Calculated properties

Task: estimate the HSE06+D3 result for C3S8 (P-1).
Answer: mean atomic volume 22.4 A^3/atom
Measurements on it find a volume of 20.98 Å³/atom (diffraction).

Q: What does MS2 give for ThRhAs (P-43m)?
A: The mean atomic volume is 21.9 A^3/atom.

Task: estimate the r2SCAN+D3(BJ) result for C10H6S2 (P-1) (under an applied pressure of 1 GPa).
Answer: mean atomic volume 10.4 A^3/atom
As measured, C10H6S2 (P-1) at ambient pressure has a volume of 11.80 Å³/atom (298 K, diffraction).

Q: What does DFT-r2SCAN give for LaLuTa2N4O2 (Fmm2)?
A: The mean atomic volume is 12.6 A^3/atom.

Task: estimate the DFT-r2SCAN result for YLuPt2In4 (Amm2).
Answer: mean atomic volume 21.7 A^3/atom

Q: What does SevenNet-0 (machine-learned potential) give for B3 magnesium telluride (under an applied pressure of 4.5 GPa)?
A: The mean atomic volume is 31.0 A^3/atom.
In experiments on MgTe (P63mc) at ambient pressure, the volume is 32.42 Å³/atom (diffraction).

Task: estimate the SCAN+rVV10 result for C22H14 (P-1) (at 0.5 GPa).
Answer: mean atomic volume 8.6 A^3/atom
Measurements on C22H14 (P-1) at ambient pressure find a volume of 9.94 Å³/atom (200 K, diffraction).

Task: estimate the DFT-r2SCAN result for YbZnSbF (P4/nmm).
Answer: mean atomic volume 19.0 A^3/atom

Q: What does DFT-r2SCAN give for LaAlF6 (Fm-3m) (+1% uniaxial strain along [110])?
A: The mean atomic volume is 17.8 A^3/atom.

Q: What does MACE-MPA-0 (machine-learned potential) give for Ca3NiMnO6 (R-3c) (-2.4% biaxial strain in the (11-20) plane) (remark: not the ground state)?
A: The mean atomic volume is 11.5 A^3/atom.

Q: What does PET-OMat-S (machine-learned potential) give for MoRu2RhAl2 (P4mm)?
A: The mean atomic volume is 14.0 A^3/atom.

Q: What does rMS-RPBEl give for PtPd3Ni4 (I4/mmm)?
A: The mean atomic volume is 12.9 A^3/atom.

Task: estimate the DFT-r2SCAN result for Co4Ni (Immm).
Answer: mean atomic volume 10.7 A^3/atom

Task: estimate the DFT-PBEsol result for dhcp cobalt metal (ferromagnetic).
Answer: mean atomic volume 10.4 A^3/atom
Experimentally, Co (Fm-3m) has a volume of 11.13 Å³/atom (diffraction).

Q: What does r2SCAN+rVV10 give for Ta2Sn3Te10 (P-3m1)?
A: The mean atomic volume is 30.7 A^3/atom.

Task: estimate the SG4 result for As2Sb2Se3Te3 (Pm).
Answer: mean atomic volume 25.5 A^3/atom

Q: What does DFT-PBEsol give for NbRh (P4/mmm)?
A: The mean atomic volume is 15.4 A^3/atom.
As measured, NbRh (P4/mmm) has a volume of 15.38 Å³/atom (diffraction).

Q: What does mBEEF give for VNbC2 (P-6m2) (under an applied pressure of 5 GPa)?
A: The mean atomic volume is 9.8 A^3/atom.

Task: estimate the DFT-r2SCAN result for 36H-carborundum (P3m1) ((0001) in-plane biaxial strain of -2.25%).
Answer: mean atomic volume 9.9 A^3/atom
Measurements on unstrained SiC (P3m1) find a volume of 10.33 Å³/atom (diffraction).

Task: estimate the DFT-PBEsol result for Ag2ZnSiO4 (I-4).
Answer: mean atomic volume 12.8 A^3/atom
As measured, Ag2ZnSiO4 (Pc) has a volume of 12.98 Å³/atom (diffraction).

Task: estimate the r2SCAN+D3(BJ) result for V4TiC5 (R-3m) ((0001) in-plane biaxial strain of +1%).
Answer: mean atomic volume 9.1 A^3/atom

Q: What does PET-OMat-S (machine-learned potential) give for Hf3TiPt6 (Amm2) (+1% biaxial strain in the (001) plane)?
A: The mean atomic volume is 17.6 A^3/atom.

Task: estimate the rigid-ion Morse (force field) result for Ba3SrSn2O8 (Amm2).
Answer: mean atomic volume 16.0 A^3/atom

Task: estimate the DFT-PBEsol result for FeNi8Cu2 (C2/m).
Answer: mean atomic volume 10.6 A^3/atom

Task: estimate the rVV10 result for PbCl2F3I (Cmce) (under an applied pressure of 0.5 GPa).
Answer: mean atomic volume 21.4 A^3/atom

Task: estimate the DFT-r2SCAN result for Y4PdAu2Zn (R-3m).
Answer: mean atomic volume 22.5 A^3/atom

Q: What does MACE-MPA-0 (machine-learned potential) give for Pb3MgHg2Te6 (Cmmm) (under an applied pressure of 2 GPa)?
A: The mean atomic volume is 30.8 A^3/atom.

Q: What does DFT-r2SCAN give for Cs2TaSBr5 (I4mm)?
A: The mean atomic volume is 35.2 A^3/atom.

Task: estimate the DFT-r2SCAN result for Nb7C2N5 (Immm) (Immm chemical order, 29% hetero-pairs).
Answer: mean atomic volume 10.9 A^3/atom

Task: estimate the SevenNet-l3i5 (machine-learned potential) result for dilithium oxide (I4_1/amd).
Answer: mean atomic volume 9.5 A^3/atom
Measurements on Li2O (Fm-3m) find a volume of 8.26 Å³/atom (diffraction).

Task: estimate the DFT-PBEsol result for Sc5Pt4Sn (P4/mmm).
Answer: mean atomic volume 18.3 A^3/atom

Q: What does SOGGA give for Pb3Hg3S4Te2 (P3m1)?
A: The mean atomic volume is 32.8 A^3/atom.